Task: estimate the HSE06 hybrid DFT result for Sc2Te3 in Fddd (+1.5% biaxial strain in the (100) plane).
Answer: volume 31 Å^3/atom
Experimentally, unstrained Sc2Te3 (Fddd) has a volume of 29.41 Å³/atom (298 K, diffraction).

Task: estimate the r2SCAN+rVV10 result for Sn2MoSe2Te4 in P3m1.
Answer: volume 27 Å^3/atom

Q: What does HSE06 hybrid DFT give for NaO2Br in C2/c?
A: The theoretical E_g (direct) is 3.191 eV and the hole effective mass m_h* harmonically averaged over directions is 3.776 m_e.

Q: What does GFN1-xTB (tight binding) give for HfTi3Se8 in #12 (remark: doubtful: it relaxed to a cell whose proportions differ from the given one's by over 8%)?
A: The Debye temperature from elastic constants is 304.9 K.

Q: What does HSE06 hybrid DFT give for YFeIrSi2 in #119 (+1% biaxial strain in the (001) plane)?
A: The electronic DOS in a window of about ±0.2 eV centered on the Fermi energy is 0.281 states/eV per atom, the elastic strain energy is 3.458 meV/atom and the mean in-plane stress (negative in compression) is 3.519 GPa.

Task: estimate the HSE06 hybrid DFT result for Y5FeAg4 in #123.
Answer: net magnetic moment μ 0.3 μB/atom

Task: estimate the PET-MAD-S 1.6 (machine-learned potential) result for GeSiCSn in #24 (+1% uniaxial strain along [010]).
Answer: volume 18 Å^3/atom

Q: What does TM give for α-TeO2 in #92 (-1% uniaxial strain along [001])?
A: The elastic strain energy is 0.614 meV/atom and the uniaxial stress (+ tensile, − compressive) is -1.093 GPa.

Q: What does DFT-LDA give for Ca2Au2AsSb in P3m1 (remark: doubtful: it includes the strain energy of another functional's geometry)?
A: The E_f is -0.9 eV atom⁻¹.

Task: estimate the HSE06 hybrid DFT result for MgHgTe2 in #39.
Answer: ΔE relative to the I-42d configuration -1.038 meV/atom

Q: What does r2SCAN meta-GGA give for SnSiGeO6 in P1 (+2.4% biaxial strain in the (010) plane, other dimensions held)?
A: The elastic strain energy is 2.782 meV/atom and the mean in-plane stress (negative in compression) is 1.751 GPa.

Q: What does r2SCAN+SOC give for FeGa2Al6 in #189?
A: The theoretical E_gap is 0.0 eV.